## chalcopyrite cadmium germanium phosphide (I-42d)
DFT-r2SCAN results
formation energy from the elements: -0.17 eV/atom
measured: formation enthalpy = -97.2 kJ/mol, or -0.252 eV/atom

## InPb3Bi (Cm), (201) slab
r2SCAN+rVV10 results
surface energy per unit area: 0.49 J/m^2

## SnRe2O6 (P42/mnm), no spin
DFT-r2SCAN results
volume: 11.3 Å³/atom

## Rb3Cu5Se5 (P4/nmm), (001) surface
r2SCAN+rVV10 results
WF: 1.83 eV

## 1T-iridium ditelluride
optB88-vdW results
volume: 25.3 Å³/atom
measured: IrTe2 (C2): volume = 23.77 Å³/atom (100 K, diffraction)

## FeCoGe2 (P21), (102) slab
DFT-r2SCAN results
surface energy per unit area: 1.22 J/m^2

## Ga3Al (Cm)
DFT-r2SCAN results
net spin moment: 0.00 μ_B/atom

## PdPt4S5 (P42/m)
DFT-r2SCAN results
net spin moment: 0.00 μ_B/atom